Calculated properties

Calculations on chalcopyrite zinc tin diphosphide with an optimally tuned hybrid with spin-orbit coupling yield a calculated band gap of 1.62 eV. As measured, it has a band gap of 1.6 eV (chalcopyrite).
Calculations on As2UZn in No. 129 with r²SCAN yield a calculated band gap of 0.00 eV.
With evGW0, we obtain for Ga2(HPO3)3 in P63/m a calculated band gap of 9.56 eV.
Calculations on B3InO6 in No. 72 with DD-r2SCANH with spin-orbit coupling yield a calculated band gap of 6.01 eV.
Calculations on AlC2Hf3 MAX phase in No. 194 with r²SCAN yield a calculated band gap of 0.00 eV.
Calculations on AlFe3Mn4 in No. 166 with r²SCAN yield a calculated band gap of 0.00 eV.
Calculations on Al2InP3 in No. 44 with HSE yield a calculated band gap of 2.20 eV.
Calculations on O12Sc6Se in No. 148 with r²SCAN yield a calculated band gap of 3.35 eV.